{"compound": "Cu1 In2 Ni1", "space_group": "P2/m, No. 10", "system": "at the lattice parameters of NiAuIn₂", "method": "DFT-PBEsol", "mean nearest-neighbour distance [angstrom]": 2.692, "mean distance d_avg of the 10 nearest atoms from the Cu site [angstrom]": 2.752}
{"compound": "Ni1 Pd1 Si2", "space_group": "Pmn2₁, No. 31", "system": "(010) in-plane biaxial strain of +2%", "method": "DFT-PBE", "remark": "doubtful: it includes the strain energy of another functional's geometry", "strain energy [meV/atom]": -7.243}
{"compound": "Co3 Ni1 Si8", "space_group": "Cmmm, No. 65", "system": "+1% biaxial (001) strain at constant perpendicular cell length", "method": "GFN1-xTB (tight binding)", "strain energy [meV/atom]": 2.661, "average in-plane stress (tensile positive) [GPa]": 2.939}
{"compound": "Ta₂GaC MAX phase", "space_group": "P6₃/mmc, No. 194", "method": "DFT (LDA)", "density of states within about 0.2 eV of the Fermi energy [states/eV per atom]": 0.403}
{"compound": "ScSbSe2Te", "system": "sheet", "method": "DFT-PBEsol", "IP [eV]": 5.78}
{"compound": "Al1 Ga2 In1 O6", "space_group": "P3̄m1, No. 164", "system": "(0001) in-plane biaxial strain of -0.5%", "method": "GLLB-SC", "remark": "doubtful", "mh* (harmonic average over directions) [m0]": 1.763}
{"compound": "Pt1 S4 Zr1", "space_group": "C2/m, No. 12", "system": "uniaxial [001] strain of -0.8%", "method": "PBE0@PBE", "calculated smallest direct gap [eV]": 2.159}
{"compound": "Hf1 O3 Sr1", "space_group": "P6₃/mmc, No. 194", "method": "AM05", "calculated smallest direct gap [eV]": 3.681, "expt.": "Hf1 O3 Sr1 (Pnma): band gap 6.1 eV (film, spectroscopic ellipsometry)"}
{"compound": "Al2 Ni1 Ta1", "space_group": "I4/mmm, No. 139", "system": "pressurized to 3 GPa", "method": "optB88-vdW", "calculated band gap [eV]": 0.00}
{"compound": "PbSn", "space_group": "R-3m", "method": "DFT (LDA)", "formation energy from the elements [eV per atom]": 0.02}
{"compound": "HfNbTi2O8", "space_group": "Cm", "system": "+1.6% biaxial strain in the (100) plane, other dimensions held", "method": "DFT-PBEsol", "strain energy [meV/atom]": 8.508, "average in-plane stress (tensile positive) [GPa]": 6.391}
{"compound": "Nb₂CAs MAX phase", "method": "TPSS", "density of states within about 0.2 eV of the Fermi energy [states/eV per atom]": 0.352}